Computed values

[mBJ] Na2MgSn (space group P63/mmc, #194), -1.5% biaxial strain in the (0001) plane: calculated Eg (direct) = 0.731 eV
[PBE0] SnSi2Ge3 (space group I-4m2, #119): calculated Eg (direct) = 1.399 eV
[PBE0@PBE] Cs2NaAlCl6 (space group Fm-3m, #225), -3% biaxial strain in the (001) plane: calculated Eg (direct) = 6.400 eV
[PBE+rVV10L] P2Se5 (space group Fdd2, #43), +2.4% biaxial strain in the (100) plane, other dimensions held: calculated Eg (direct) = 0.587 eV
[rev-vdW-DF2] Sc2GaN3 (space group P-3m1): calculated Eg (direct) = 1.955 eV
[HSE06@PBE] Cs2BaPbBr6 (space group P4/mmm, #123): calculated Eg (direct) = 3.091 eV
[GW (G0W0@PBE)] RbNaH2O2 (space group Pm, #6), +3% biaxial strain in the (001) plane, other dimensions held: calculated Eg (direct) = 5.207 eV
[LDA] AlB3N4 (space group Pmm2): calculated Eg (direct) = 2.561 eV
[LAK] K2PbSnBr6 (space group P4/mmm, #123), at 1 GPa: calculated Eg (direct) = 1.276 eV
[GW (G0W0@PBE)] In3GaP4 (space group P-4m2): calculated Eg (direct) = 1.057 eV [experimental value: In0.75Ga0.25P (P63mc): band gap 1.6 eV (nanostructure, 10 K, photoluminescence assigned to band-to-band emission)]
[PBE0@PBE] HfS2 (space group Fd-3m, #227): calculated Eg (direct) = 2.236 eV
[WC] Ba2ZrTiO6 (space group P4mm, #99): calculated Eg (direct) = 2.377 eV
[PBE] Li2TaSbO6 (space group R3, #146), at 9 GPa: calculated Eg (direct) = 3.597 eV
[PBE0@PBE] GeZrO4 (space group Cmmm, #65), +1% uniaxial strain along [010]: calculated Eg (direct) = 3.977 eV
[PBE0@PBE] BaLiTeF (space group P4/nmm, #129), -1.6% biaxial strain in the (110) plane: calculated Eg (direct) = 4.032 eV
[PBE] In2GaAlSb4 (space group Pmm2, #25) (remark: doubtful: the gap is so narrow that the bands may be crossed or inverted): calculated Eg (direct) = 0.101 eV